Calculated properties

Task: estimate the PBEsol result for MgNi$_5$ [Cmmm] (remark: without LO-TO splitting).
Answer: highest optical phonon frequency at Γ 362 cm⁻¹

Measurements on InS (orthorhombic, Pnnm) at ambient pressure find an electron mass of 0.4 m_e.
Task: estimate the rev-vdW-DF2 result for InS (indium monosulfide) [P6$_3$/mmc] (under an applied pressure of 4 GPa).
Answer: CBM effective mass 0.13 m_0

Q: What does optPBE-vdW give for CrNi$_{12}$Sn$_3$ [P4/mmm] (remark: doubtful: it includes the strain energy of another functional's geometry)?
A: The E$_{form}$ is -0.1 eV/atom.

Q: What does vdW-DF2 give for TiFe$_2$Al [P4/mmm] (-1.5% (100) biaxial strain)?
A: The lowest optical phonon frequency at Γ (imaginary shown as negative) is 183.5 cm⁻¹.

Q: What does r2SCAN give for HfWO$_4$ [P-42$_1$m]?
A: The ρ$_{calc}$ is 9.941 g cm⁻³, the avg. NN distance r$_{NN}$ is 1.986 Å, the cell length a is 4.897 Å, the cell parameter along the c axis is 5.938 Å and the ⟨d⟩ from the W site to its 6 NNs is 2.001 Å.

Q: What does PBEsol give for Os2Fe4GaSn [Amm2] (+2.4% biaxial strain in the (010) plane)?
A: The N(E) within ~0.2 eV of E$_F$ is 0.934 states/eV per atom, the degree of spin polarisation around E$_F$ is -7.06 %, the maximum local spin moment is 2.323 Bohr magnetons, the strain energy is 15.29 meV/atom and the average in-plane stress (tensile positive) is 7.657 GPa.

Task: estimate the HSE06 result for Cr2BiTe6 [P-31m].
Answer: maximum local spin moment 3.158 Bohr magnetons

In the lab, NiO (Fm-3m) shows a volume of 9.11 Å³/atom (diffraction).
Q: What does r2SCAN give for NiO (nickel oxide) [Fm-3m] (remark: not the ground state)?
A: The mean atomic volume is 9 Å^3/atom.

Task: estimate the r2SCAN result for PdCdCu3 [C2/c].
Answer: mean atomic volume 14 Å^3/atom

Task: estimate the HSE06 result for LaAuCu4 [F-43m].
Answer: N(E) within ~0.2 eV of E$_F$ 0.355 states/eV per atom

Q: What does r2SCAN give for ScTiHfN [P-3m1]?
A: The N(E) within ~0.2 eV of E$_F$ is 0.724 states/eV per atom, the shear modulus (VRH average) is 58.81 GPa, the Young's modulus E in the Hill approximation is 152.8 GPa, the second-order elastic constant C$_{11}$ is 239.8 GPa, the second-order elastic constant C$_{12}$ is 106.6 GPa and the second-order elastic constant C$_{13}$ is 53.36 GPa.

Experimentally, MgGeN2 (Pna21) has a band gap of 4.28 eV (film, optical transmittance).
Q: What does HSE06 give for MgGeN$_2$ (magnesium germanium nitride) [R-3m] (+1% uniaxial deformation along [1-100], cell otherwise fixed)?
A: The theoretical band gap E$_g$ is 3.8 eV.

Q: What does rigid-ion Morse (force field) give for SiGe$_5$O$_{12}$ [Cm] (under an applied pressure of 6 GPa)?
A: The mean atomic volume is 13 Å^3/atom.

Q: What does AM05 give for MgAg$_2$SiTe$_4$ [I-42m]?
A: The theoretical band gap E$_g$ is 0.6 eV.

Task: estimate the r2SCAN+rVV10 result for PbBeSTe [I-4m2].
Answer: hole effective mass (harmonic mean over directions) 0.490 m_0

Q: What does B3PW91 give for ordered Cd$_{0.2}$Zn$_{0.8}$Se$_{0.6}$Te$_{0.4}$ [Cm] (+1.6% (001) biaxial strain)?
A: The theoretical band gap E$_g$ is 1.9 eV.

In experiments on SrMnO3 (P63/mmc), the volume is 11.64 Å³/atom (diffraction).
Task: estimate the PET-OMat-S (machine-learned potential) result for SrMnO$_3$ (strontium manganite) [R-3c] (remark: not the ground state).
Answer: mean atomic volume 12 Å^3/atom

Q: What does PBEsol give for Ba$_4$Co$_2$AuZn [P-6m2] (at the lattice parameters of Ba$_4$Rh$_2$AuZn)?
A: The theoretical band gap E$_g$ is 0.0 eV.

Q: What does HSE12 give for C12H10Cl2HgN2O4 [P-1] (at 2 GPa) (remark: doubtful)?
A: The hole effective mass (harmonic mean over directions) is 1.658 m_0.

Task: estimate the rSCAN result for MoCo$_4$Ga$_3$ [I4/mmm].
Answer: N(E) within ~0.2 eV of E$_F$ 0.364 states/eV per atom, degree of spin polarisation around E$_F$ 56.03 % and maximum local spin moment 0.924 Bohr magnetons

Q: What does r2SCAN give for Ti$_3$Co$_{13}$ [P-6m2] (under an applied pressure of 4 GPa) (remark: doubtful)?
A: The N(E) within ~0.4 eV of E$_F$ is 0.739 states/eV per atom, the degree of spin polarisation around E$_F$ is -71.01 % and the maximum local spin moment is 1.914 Bohr magnetons.

Q: What does r2SCAN+rVV10 give for MoTaS4 [P-6m2] (-1.5% uniaxial strain along [0001])?
A: The mean atomic volume is 19 Å^3/atom.

Task: estimate the v2-sregTM result for Ti$_2$CrCoPt$_2$Al$_2$ [Pmmm] (+1.5% axial strain in the [100] direction).
Answer: theoretical band gap E$_g$ 0.0 eV

As measured, unstrained HgO (Pnma) has a volume of 16.07 Å³/atom (diffraction).
Q: What does r2SCAN+D3(BJ) give for montroydite (mercuric oxide) [Pnma] (-2.4% axial strain in the [010] direction)?
A: The mean atomic volume is 16 Å^3/atom.

Q: What does PET-OMat-S (machine-learned potential) give for Rb$_2$TiWN$_4$ [I-4]?
A: The mean atomic volume is 19 Å^3/atom.

Q: What does PBEsol give for MgRu$_2$CoC [P4/mmm] (remark: without LO-TO splitting)?
A: The highest optical phonon frequency at Γ is 647 cm⁻¹.

Q: What does HSE06 give for CoPd$_2$ [Cmcm] (AFM ↑↓↑↓)?
A: The theoretical band gap E$_g$ is 0.0 eV.

Q: What does SCC-DFTB+LJ (tight binding) give for C16H20S2 [P-1] (at 2 GPa)?
A: The theoretical smallest valence-to-conduction band gap at the same k-point is 2.490 eV.

Q: What does PBEsol give for Na$_2$CdSnCl$_6$ [R3]?
A: The lowest optical phonon frequency at Γ (imaginary shown as negative) is 65.22 cm⁻¹.

Task: estimate the SOGGA result for Sn6S2PoTe3 [C2/m] (+2.25% uniaxial strain along [010]).
Answer: reflectivity R(λ = 589 nm) 72.48 %, k at 589 nm 5.535, refractive index at a wavelength of 193 nm 1.190 and k at 193 nm 2.064

Q: What does HSE06 give for Hf$_2$NbGa [Cmcm]?
A: The E$_{form}$ is -0.3 eV/atom.

Q: What does GFN1-xTB (tight binding) give for Cu$_7$Au [P-6m2]?
A: The B$_0$ is 81 GPa.